We ran DFT (PBE) on Au2I3 (R-3c, No. 167) (at 8 GPa) (remark: doubtful) and found that its c lattice constant is 19.71 angstrom.
Experiment gives H2CdO2 (Cm) a volume of 9.85 Å³/atom (diffraction). We ran PBE+D3(BJ) on H2CdO2 (P3m1) and found that its mean atomic volume is 11 Å3/atom.